First-principles data

- BaMgAgGa (R3m), at 6 GPa: v2-sregTM calculated band gap 0.00 eV
- ordered AlP$_{0.5}$As$_{0.5}$ (Pmn2$_{1}$, orthorhombic), -2.4% uniaxial deformation along [010]: PBEsol calculated band gap 1.38 eV
- WB2 (R-3m): HSE12s calculated band gap 0.00 eV [expt.: WB2 (P63/mmc): band gap = 0 eV (metallic, no gap)]
- MgAg2ZrSe4 (I-4), +1.2% biaxial strain in the (001) plane: HSE06 calculated band gap 2.57 eV
- Cu$_{5}$Ge (C2/m, monoclinic), (100) plane strained biaxially by -3.6%: MS0 calculated band gap 0.00 eV
- Be$_{2}$Mg$_{3}$SSe$_{4}$ (I$\bar{4}$m2, tetragonal): HSE06 calculated band gap 3.73 eV
- Ag$_{2}$HgSiSTe$_{3}$ (Cm, monoclinic): B3PW91 calculated band gap 1.45 eV
- TaNbCN (R-3m), +3.6% uniaxial strain along [0001], other dimensions held: TPSS calculated band gap 0.00 eV
- Mg$_{2}$Cd$_{2}$S$_{2}$TeSe (Pm, monoclinic): HSE06 calculated band gap 2.15 eV
- tetragonal Mo$_{2}$B, +0.5% uniaxial deformation along [001]: PBEsol calculated band gap 0.00 eV [expt.: unstrained Mo2B (I4/mcm): band gap = 0 eV (a metal, no gap)]
- Zr$_{2}$CoSi$_{2}$ (Immm, orthorhombic): PBEsol calculated band gap 0.00 eV
- Nb$_{3}$C$_{4}$ (Immm, orthorhombic): HSE06 calculated band gap 0.00 eV
- Sn$_{2}$H$_{2}$Cl$_{4}$ (P2$_{1}$/c, monoclinic): GW (G₀W₀@r2SCAN) calculated band gap 5.61 eV
- CaPt6B2 (P6/mmm), at 3 GPa: HSE06 calculated band gap 0.00 eV
- Nb2Si (I4/mcm): PBEsol+DMFT calculated band gap 0.00 eV
- Lu$_{4}$AuCu$_{2}$Ga (R$\bar{3}$m, rhombohedral), using the Sc$_{4}$AuCu$_{2}$Ga cell parameters: HSEsol calculated band gap 0.00 eV
- SrCoCuZn (R3m, rhombohedral), using the SrPdCuZn cell parameters: LDA calculated band gap 0.00 eV
- C10H10AuN2Se8 (P-1): TASK calculated band gap 0.16 eV
- Pb2SnZnTe4 (Pm): TASK calculated band gap 1.69 eV
- Ag$_{2}$As$_{2}$S$_{7}$ (C2/m, monoclinic), using the Ag$_{2}$P$_{2}$S$_{7}$ cell parameters: HSE06 calculated band gap 0.00 eV
- MgV2O5 (Cmcm): HSE06 calculated band gap 3.49 eV
- CrSCl (Pmmn, orthorhombic), (001) plane strained biaxially by -1%: PBEsol+DMFT calculated band gap 1.28 eV
- Au$_{2}$ZnO$_{4}$ (Fd$\bar{3}$m, cubic): HSE06 (remark: doubtful: a missing or small moment may come from starting with too little spin, or none) calculated band gap 0.00 eV
- C$_{5}$H$_{8}$O$_{3}$S$_{2}$ (P2$_{1}$/c, monoclinic), under 1 GPa: DD-r2SCANH calculated band gap 5.72 eV